ordered Y₂Zr₁.₈₇₅Ti₀.₁₂₅O₇ (R-3m, No. 166)
functional: HSE06
computed band gap: 4.4 eV

ZrCl3 (C2/m), (001) surface
functional: the study of adsorption in HSE06 (starting from r²SCAN+rVV10's structures)
adsorption energy of CO by HSE06: 0.02 eV

Sc₄C₅ (P2/m, No. 10)
functional: r²SCAN+rVV10
formation energy: -0.6 eV/atom

Y₈As₄S₃ (C2/m, No. 12)
functional: PBEsol
volume: 23 Å³/atom

AlCuLu (Imma, No. 74)
functional: r2SCAN
formation energy: -0.4 eV/atom

NbHfC₂ (P4/mmm, No. 123)
functional: r2SCAN
formation energy: -0.9 eV/atom

ZrTe₄ (I4₁/a, No. 88)
functional: r2SCAN
volume: 33 Å³/atom

M-type TaTbO₄
functional: HSE06
remark: 4f levels left out
computed band gap: 5.7 eV
measured: band gap = 4.0 eV (optical transmittance)

BaCa17Ga18Se18S27 (P3m1)
functional: HSE06
computed band gap with spin-orbit coupling: 1.77 eV

Mo₁₅Se₁₉ (P6₃/m, No. 176)
functional: r2SCAN
magnetic moment: 0.0 μB/atom

InNi₂Th(001) surface (Pmma, No. 51)
functional: r2SCAN
adsorption energy of whole H2O in r2SCAN: -0.69 eV

pyroxene ZnCaGe₂O₆
functional: r2SCAN
magnetic moment: 0.0 μB/atom

In2ZrSe3 (P21/m)
functional: HSE06
computed band gap: 0.6 eV

ZnZr₂N (Cmcm, No. 63)
functional: r2SCAN
surface energy of the lowest termination of the easiest face at the N-rich limit: 1.66 J/m²
work function of the lowest termination of the easiest face at the N-rich limit: 4.67 eV

ZnNd₂BaO₅ (I4/mcm, No. 140)
functional: r2SCAN
remark: 4f levels left out
computed least direct gap: 3.73 eV

AlIr₃Pr₂(0001) surface (P6₃/mmc, No. 194)
functional: r2SCAN
work function: 2.6 eV

Ga2GeO5 (Pnnm)
functional: r²SCAN+rVV10
volume: 12 Å³/atom

stannite ZnCu₂SiTe₄ (I-42m, No. 121)
functional: HSE06 with spin-orbit coupling where it matters, averaged at 300 K, over all directions
mean hole mass in HSE06: 0.42 mₑ

Pt₄Mg₇Ca₃(001) surface (C2/m, No. 12)
functional: r2SCAN
surface energy: 0.9 J/m2

NbRuP (Pnma)
functional: r2SCAN
bulk modulus: 267 GPa

Pd₄RuTi₃ (P4/mmm, No. 123)
functional: r2SCAN
density: 9.26 g/cm³
energy above competing phases: 26 meV/atom
cohesive energy: 5.26 eV/atom
states at Fermi level: 0.47 per eV per atom

Cs2LiNbO4 (Cmc21), (010) surface
functional: r2SCAN
surface energy: 0.2 J/m2

GaHf₄P(201) surface (P4/mcc, No. 124)
functional: r²SCAN+rVV10
surface energy: 2.5 J/m2

La24In7SbO48 (Cm)
functional: r²SCANh
computed band gap: 3.2 eV